First-principles data

W₂MoSi₆ [C2/m], Al on the Si site (next to 3 Mo, 5 Si and 2 W), sublattice concentration 1/18 by DFT (PBE) → density of states N(E) averaged over approximately EF ± 0.4 eV 0.171 states/eV per atom
VW₂NbS₈ [Pmm2], As on the S site (next to 2 Nb and 1 W), dopant: As, 12.5% by DFT (PBE) (remark: doubtful: the average over energy may be far from the value at the Fermi level itself, and can even change the other way) → density of states N(E) averaged over approximately EF ± 0.4 eV 0.485 states/eV per atom
LiLaIn₆ [P4/mmm] by DFT (PBE) → density of states N(E) averaged over approximately EF ± 0.4 eV 0.442 states/eV per atom
TiTaNbAl₉ [Cm] by DFT (LDA) → density of states N(E) averaged over approximately EF ± 0.4 eV 0.267 states/eV per atom
WC-type NbN [P-6m2], under -0.8% of biaxial strain in the (0001) plane by DFT (r2SCAN) → density of states N(E) averaged over approximately EF ± 0.4 eV 0.096 states/eV per atom
VMoN₂ [P-6m2], neutral N self-interstitial, supercell of 32 atoms by DFT (LDA) → density of states N(E) averaged over approximately EF ± 0.4 eV 0.470 states/eV per atom
NaBa₆Sc [P-6m2] by DFT (PBE) → density of states N(E) averaged over approximately EF ± 0.4 eV 1.855 states/eV per atom
Pt2S2SeTe [Pm] by optB88-vdW → density of states N(E) averaged over approximately EF ± 0.4 eV 0.259 states/eV per atom
TaNb₂Ru₉ [P4/mmm] by revPBE → density of states N(E) averaged over approximately EF ± 0.4 eV 1.139 states/eV per atom
SrInCdSb₂ [P3m1] by PBEsol+D3(BJ) → density of states N(E) averaged over approximately EF ± 0.4 eV 0.283 states/eV per atom
PtNiSi₂ [Pmc2₁], neutral Pt self-interstitial, supercell of 32 atoms by DFT (PBE) → density of states N(E) averaged over approximately EF ± 0.4 eV 0.262 states/eV per atom
TiNbCN [P-6m2], neutral Nb vacancy (next to 5 C), supercell of 36 atoms by DFT (r2SCAN) → density of states N(E) averaged over approximately EF ± 0.4 eV 0.386 states/eV per atom
AgAl [Pmmn], neutral Ag vacancy, under -1.2% of biaxial strain in the (010) plane, 32-atom cell by DFT (PBE) → density of states N(E) averaged over approximately EF ± 0.4 eV 0.284 states/eV per atom
ordered Zr₀.₂₅Ti₀.₇₅Si₂ [Cm] by WC → density of states N(E) averaged over approximately EF ± 0.4 eV 0.278 states/eV per atom
α-SnO, N on the O site, dopant: N, 25% by rVV10 → density of states N(E) averaged over approximately EF ± 0.4 eV 0.231 states/eV per atom
Ga₆N₃AsP₂ [P31m] by vdW-DF-cx → density of states N(E) averaged over approximately EF ± 0.4 eV 0.099 states/eV per atom
NaTiO₂ [R3m], Pb on the Ti site, sublattice concentration 1/7 by DFT (PBEsol) → density of states N(E) averaged over approximately EF ± 0.4 eV 0.435 states/eV per atom
ordered Ta₀.₅Nb₀.₅As₀.₂₅P₀.₇₅ [Cm], Mo on the Ta site (site 2 of 4), dopant: Mo, 25% by DFT (r2SCAN) → density of states N(E) averaged over approximately EF ± 0.4 eV 0.264 states/eV per atom
Hf₃CN₂ [P-3m1], B on the N site, sublattice concentration 1/8 by DFT (PBE) → density of states N(E) averaged over approximately EF ± 0.4 eV 0.223 states/eV per atom
CoTiO3 [R-3] by DFT (PBEsol) → density of states N(E) averaged over approximately EF ± 0.4 eV 0.517 states/eV per atom, spin polarization around the Fermi energy -98.72 %, maximum local spin moment 2.493 μB [experimental value: ordered moment = 3.08 μB (for Co, at 1.5 K, by neutron diffraction, on a powder)]
ordered Ge₀.₅Si₂Sn₀.₅C₂ [P3m1] by GFN1-xTB (tight binding) → density of states N(E) averaged over approximately EF ± 0.4 eV 0.092 states/eV per atom
Ir₃In [Pm-3m], Cd on the In site, sublattice concentration 1/8 by LAK → density of states N(E) averaged over approximately EF ± 0.4 eV 0.894 states/eV per atom
face-centered cubic Ni, neutral monovacancy, supercell of 27 atoms by DFT (PBEsol) → density of states N(E) averaged over approximately EF ± 0.4 eV 1.512 states/eV per atom, spin polarization around the Fermi energy -67.86 %, net spin magnetization integrated over the cell 16.51 μB, maximum local spin moment 0.705 μB
CsAgF₃ [I4/mcm] by r2SCAN+SOC → density of states N(E) averaged over approximately EF ± 0.4 eV 0.253 states/eV per atom